Calculated properties

Compound	Symmetry	Case	Functional	Remark	Maximum zone-center phonon frequency (no LO-TO splitting) [cm⁻¹]	lab value
AlB2-type NbB$_2$	P6/mmm	-	r2SCAN meta-GGA	without LO-TO splitting	799	-
Bi1 F4 Li1	R-3m	-	PET-MAD-S 1.6+D3(BJ) (machine-learned potential)	without LO-TO splitting	465	-
cubic perovskite PbZrO$_3$	-	-	PET-MAD-S 1.6 (machine-learned potential)	without LO-TO splitting	551	-
As1 Br2 Cs1 Sn2	P-6m2	-	SevenNet-l3i5 (machine-learned potential)	without LO-TO splitting	129	-
Ca3ZnO4	R-3m	-	rigid-ion Morse (force field)	without LO-TO splitting	635	-
Al1 B2 Ga1 Sb4	Pmm2	-	rVV10	without LO-TO splitting	636	-
C1 Si9	I-4m2	-	GFN1-xTB (tight binding)	without LO-TO splitting	485	-
Al3 As1 In3 Sb5	P3m1	-	PET-MAD-S 1.6 (machine-learned potential)	without LO-TO splitting	326	-
Mg2ScPO2	I4/mmm	-	DFT (PBEsol)	without LO-TO splitting	568	-
Mg1 O4 Sn1 Zn1	Imma	-	SevenNet-l3i5 (machine-learned potential)	without LO-TO splitting	655	-
FeSi-type CoSi	-	(001)-plane biaxial strain: +1%	GFN1-xTB (tight binding)	without LO-TO splitting	405	unstrained CoSi (P213): highest zone-centre phonon = 420 cm⁻¹ (single crystal, infrared reflectivity)
In3BP2As2	Pmm2	-	GFN1-xTB (tight binding)	without LO-TO splitting	641	-
Ti2InC	P63/mmc	at 6 GPa	CHGNet 0.3.0 (machine-learned potential)	without LO-TO splitting	500	-
BaTiCO	P3m1	-	SevenNet-0 (machine-learned potential)	doubtful: it relaxed to a cell whose proportions differ from the given one's by over 8%; without LO-TO splitting	619	-
rutile-type VF$_2$	-	(001)-plane biaxial strain: +0.5%	MACE-MPA-0 (machine-learned potential)	without LO-TO splitting	420	-
C15 HfW$_2$	-	-	MACE-MPA-0 (machine-learned potential)	without LO-TO splitting	216	-
Al5 As3 Sb2	Imm2	-	SevenNet-0 (machine-learned potential)	without LO-TO splitting	316	-
Ge2 S1 Te1	Pm	under +1.5% shear between [001] and [010]	CHGNet 0.3.0 (machine-learned potential)	without LO-TO splitting	209	-
Ba1 Hf2 O6 Sr1	P4/mmm	under an applied pressure of 3 GPa	PET-OMat-S (machine-learned potential)	without LO-TO splitting	776	-
Cu1 Li2 Sb1	F-43m	(001) plane strained biaxially by +2%, remaining dimensions unchanged	revPBE	without LO-TO splitting	326	-
wurtzite GaAs	P63mc	-	RPBE	without LO-TO splitting	249	GaAs (P63mc): highest zone-centre phonon = 267 cm⁻¹ (nanostructure, Raman scattering at room temperature)
Bi2 Ge1 Te4	-	nanosheet, both in-plane lattice constants changed by -1.6%	MACE-MPA-0 (machine-learned potential)	without LO-TO splitting	195	-
GaAl2	P-3m1	-	PET-OMat-S (machine-learned potential)	without LO-TO splitting	270	-
tetragonal BaTiO$_3$	-	uniaxially strained by +0.8% along [001]	DFT (PBE)	without LO-TO splitting	583	unstrained BaTiO3 (P4mm): highest zone-centre phonon = 515 cm⁻¹ (single crystal, Raman)